Task: estimate the r2SCAN+U result for ErNi2ScO5 (#26) (remark: 4f moments left out).
Answer: site magnetic moment (max.) 1.64 μ_B, magnetization 0.00 T and ferromagnetic stabilization energy relative to the lowest competing magnetic order -46 meV per magnetic atom

Task: estimate the DFT (r2SCAN) result for monoclinic Ba<sub>4</sub>CoFeN<sub>4</sub> (P2<sub>1</sub>/m, No. 11).
Answer: ρ<sub>calc</sub> 5.33 g cm⁻³, signed distance to the hull of all other phases (positive above) 32 meV atom⁻¹ and E<sub>coh</sub> per atom 4.32 eV atom⁻¹

Task: estimate the DFT (r2SCAN) result for monoclinic Au<sub>2</sub>O<sub>3</sub>Zn<sub>2</sub> (P2<sub>1</sub>/c, No. 14).
Answer: volume 13.4 A^3/atom

Task: estimate the DFT (r2SCAN) result for monoclinic C<sub>2</sub>Sr (C2/m, No. 12).
Answer: volume 19.1 A^3/atom
In the lab, C2Sr (I4/mmm) shows a volume of 19.09 Å³/atom (diffraction).

Task: estimate the DFT (r2SCAN) result for Mn2ZnAl (Fm-3m).
Answer: site magnetic moment (max.) 3.53 μ_B, magnetization 1.43 T, absolute spin polarisation at the Fermi level 39 % and ferromagnetic stabilization energy relative to the lowest competing magnetic order 11.8 meV per magnetic atom

Task: estimate the DFT (r2SCAN) result for cubic Fe<sub>2</sub>PdSn (F-43m, No. 216).
Answer: E<sub>form</sub> -0.07 eV atom⁻¹

Q: What does DFT (r2SCAN) give for orthorhombic Ba<sub>2</sub>Ir<sub>5</sub>Ni<sub>3</sub> (Pmc2<sub>1</sub>, No. 26)?
A: The volume is 20.7 A^3/atom.

Task: estimate the r2SCAN+rVV10 result for WP2Se7 (R-3m).
Answer: volume 22.4 A^3/atom

Q: What does DFT (r2SCAN) give for orthorhombic In<sub>2</sub>O<sub>6</sub>RuSr (Pnma, No. 62)?
A: The ρ<sub>calc</sub> is 6.56 g cm⁻³, the signed distance to the hull of all other phases (positive above) is 79 meV atom⁻¹ and the E<sub>coh</sub> per atom is 4.87 eV atom⁻¹.

Q: What does r2SCAN+U+rVV10 give for triclinic CsFe<sub>12</sub>O<sub>48</sub>Si<sub>16</sub> (P1, No. 1)?
A: The site magnetic moment (max.) is 3.96 μ_B, the magnetization is 0.01 T and the ferromagnetic stabilization energy relative to the lowest competing magnetic order is -38 meV per magnetic atom.

Task: estimate the DFT (r2SCAN) result for trigonal MoN<sub>4</sub>TiZn<sub>2</sub> (P3m1, No. 156).
Answer: net magnetization 0.00 μ_B/atom

Task: estimate the DFT (r2SCAN) result for triclinic Cs<sub>5</sub>InTe<sub>3</sub> (P1, No. 1).
Answer: E<sub>form</sub> -1.05 eV atom⁻¹

Task: estimate the PBEsol+DMFT at 600 K with a fixed double counting result for rhombohedral Al<sub>4</sub>Fe<sub>2</sub>PdRh (R-3m, No. 166) (double counting: fixed, bands: pbesol, kelvin: 600).
Answer: minimum of the magnetic-ion character at the VBM and at the CBM (DMFT, 0 if gapless or if the gap is set by a wide band) 0.00 %

Q: What does r2SCAN+U give for orthorhombic CuNa<sub>2</sub>O<sub>2</sub> (Immm, No. 71)?
A: The site magnetic moment (max.) is 0.63 μ_B, the magnetization is 0.00 T and the ferromagnetic stabilization energy relative to the lowest competing magnetic order is -7 meV per magnetic atom.

Task: estimate the DFT (r2SCAN) result for Ti4Ta3Mn (Im-3m).
Answer: bulk modulus B 132 GPa

Q: What does hybrid DFT (HSE06) give for orthorhombic B<sub>2</sub>O<sub>5</sub>Si (Pbam, No. 55)?
A: The calculated band gap is 8.40 eV.

Task: estimate the r2SCAN+U result for rhombohedral Co<sub>2</sub>Na<sub>2</sub>O<sub>6</sub>W (R3m, No. 160).
Answer: E<sub>form</sub> -1.83 eV atom⁻¹

Q: What does DFT-PBEsol give for V5Si3 (P63/mcm)?
A: The E<sub>form</sub> is -0.58 eV atom⁻¹.
When V5Si3 (I4/mcm) is measured, the formation enthalpy is -472 kJ/mol, or -0.612 eV per atom (give or take 0.021).

Q: What does r2SCAN+DMFT at 600 K with a fixed double counting, paramagnetic give for orthorhombic Ni<sub>4</sub>PdPt (Amm2, No. 38) (double counting: fixed, kelvin: 600)?
A: The gap in the paramagnetic DMFT spectral function is 0.0 eV.

Task: estimate the DFT (r2SCAN) result for monoclinic Cs<sub>3</sub>Se<sub>3</sub>Si (C2/m, No. 12).
Answer: G-modulus 10 GPa and tensile modulus 25 GPa

Q: What does r2SCAN+rVV10 give for monoclinic Cu<sub>2</sub>SnTaTe<sub>5</sub> (P2/c, No. 13)?
A: The ρ<sub>calc</sub> is 6.84 g cm⁻³, the signed distance to the hull of all other phases (positive above) is 49 meV atom⁻¹, the E<sub>coh</sub> per atom is 3.86 eV atom⁻¹ and the density of states at the Fermi energy is 0.20 per eV per atom.

Task: estimate the DFT (r2SCAN) result for orthorhombic Bi<sub>4</sub>O<sub>5</sub>S (Ccc2, No. 37).
Answer: net magnetization 0.00 μ_B/atom

Task: estimate the r2SCAN+rVV10 result for the (105) surface plane of KAgMnTe2 (#129).
Answer: WF 3.61 eV

Q: What does DFT-PBEsol give for tetragonal Ga<sub>2</sub>IrMn (I4/mmm, No. 139)?
A: The volume is 13.5 A^3/atom.